First-principles data

Formula  Space group  System  Theory  Remark  Result  lab value
Mg7S5Se2  R-3m  -2.4% biaxial strain in the (0001) plane, other dimensions held  r²SCAN  -  electron band mass 0.34 mₑ  -
Sc3Au4  I4/mmm, No. 139  constrained to the Sc3Cu4 lattice  GGA-PBEsol  -  density of states within about 0.2 eV of the Fermi energy 0.917 states/eV per atom; G_VRH 64.50 GPa; isotropic Young's modulus in the Voigt–Reuss–Hill (VRH) scheme 174.6 GPa; elastic modulus C11 241.3 GPa; elastic modulus C12 202.0 GPa; elastic modulus C13 167.5 GPa  -
CdF2  Pnma  -  GLLB-SC  -  electron band mass 0.44 mₑ  CdF2 (Fm-3m): electron mass = 0.4 m_e
Co7Al  Fm-3m, No. 225  -  AM05  -  magnetic moment 1.1 μB/atom  -
Hf2Co6B  Fm-3m, No. 225  -  DFT-LDA  -  magnetic moment 0.0 μB/atom  -
RhCo2Pt2Al5  P4/mmm  -  HSE  -  calculated band gap 0.0 eV  -
C10ZnMn2O10  P-1  -  HSE  -  calculated band gap 4.0 eV  -
TaAl2  P6422, No. 181  -  OFR2  doubtful: it includes the strain energy of another functional's geometry  E_form -0.1 eV atom⁻¹  -
L10 FeNi  -  -2.4% [001] uniaxial strain  GGA-PBEsol  -  cell parameter a 2.496 Å; c 3.440 Å; theoretical density 8.878 g/cm^3; average nearest-neighbor distance ⟨dNN⟩ 2.464 Å; minimum first-shell coordination distance d_min of Ni 2.464 Å; longest Ni–X distance (X = first-shell neighbor) 2.496 Å  unstrained FeNi (P4/mmm): a = 2.533, c = 3.582 Å (diffraction); unstrained FeNi (tetrataenite, P4/mmm): density = 8.275 g/cm³ (calculated from cell)
Sc5Sb3S  P63/mcm, No. 193  -  PET-OMAD-S (machine-learned potential)  -  elastic modulus C44 45.31 GPa; Poisson's ratio νH in the Hill approximation 0.236; polycrystalline P-wave velocity 5.160 km s⁻¹; aggregate shear-wave velocity VS 3.031 km s⁻¹; Debye temperature from elastic wave velocities 365.0 K  -
Sr2SeI2  P-3m1, No. 164  -  MVS  -  lowest photon energy hν with α ≥ 10 μm⁻¹ 4.319 eV; reflectivity at 589 nm 11.26 %; real part of the complex refractive index at 589 nm 2.010; optical extinction coefficient at a wavelength of 589 nm 0.000; real part of the complex refractive index at 193 nm 2.587; optical extinction coefficient at a wavelength of 193 nm 0.968  -
Al7PSb6  I-4m2, No. 119  [100] axis strained by +1.5%, remaining dimensions unchanged  r²SCAN  -  strain energy 2.182 meV atom⁻¹; longitudinal stress in uniaxial tension (+) or compression (−) 1.626 GPa  -
BiAs7S12  Pm, No. 6  constrained to the BiAs7Se12 lattice  HSE06+D3(BJ)  -  electron band mass 0.38 mₑ  -
Ba2UMnO6  Fm-3m, No. 225  -  PET-OMat-S (machine-learned potential)  doubtful: the cell is unstable against strain in DFT  bulk modulus 99 GPa  -
Cd3Zn4S3Se4  R3m, No. 160  -  MACE-MPA-0 (machine-learned potential)  without LO-TO splitting  highest optical phonon frequency at Γ 253 cm⁻¹  -
MgCoIrSn  F-43m, No. 216  -  GGA-PBEsol  -  Debye temperature from elastic wave velocities 285.5 K  -
Hf2ZrSnS8  P1  at 1 GPa  r2SCAN+D3(BJ)  -  directional harmonic mean hole mass ⟨1/mh*⟩⁻¹ 0.693 mₑ  -
C6H12N3OP  R3m  at 2 GPa  PBEsol+D3(BJ)  -  electron band mass 0.97 mₑ  -
Mg2ZnGeO4  C2/m, No. 12  -  HSE  -  lowest photon energy hν with α ≥ 10 μm⁻¹ 3.743 eV; reflectivity at 589 nm 14.62 %; real part of the complex refractive index at 589 nm 2.238; optical extinction coefficient at a wavelength of 589 nm 0.000; real part of the complex refractive index at 193 nm 2.466; optical extinction coefficient at a wavelength of 193 nm 0.987  -
La4GePTe2  Imma, No. 74  46% unlike-species pairs, Imma ordering  r²SCAN  -  theoretical density 5.952 g/cm^3; average nearest-neighbor distance ⟨dNN⟩ 3.111 Å; cell parameter a 8.954 Å; b-axis length 8.985 Å; c 12.68 Å  -
BaHgSi  P63/mmc  -  r²SCAN  -  bulk modulus 46 GPa  -
Pt2CuZn  Pmmm  -  GGA-PBEsol  -  lowest optical-branch frequency at the BZ center (negative for an imaginary mode) 83.62 cm⁻¹  -
Al4NP2Sb  P1, No. 1  -  AM05  doubtful: it includes the strain energy of another functional's geometry  E_rel (reference: Pm ordering, 46% unlike pairs) 0.008 meV atom⁻¹  -
CdSb2  P-3m1, No. 164  -  WC  -  density of states within about 0.2 eV of the Fermi energy 0.422 states/eV per atom; average band velocity magnitude at EF 8.890 10⁵ m/s  -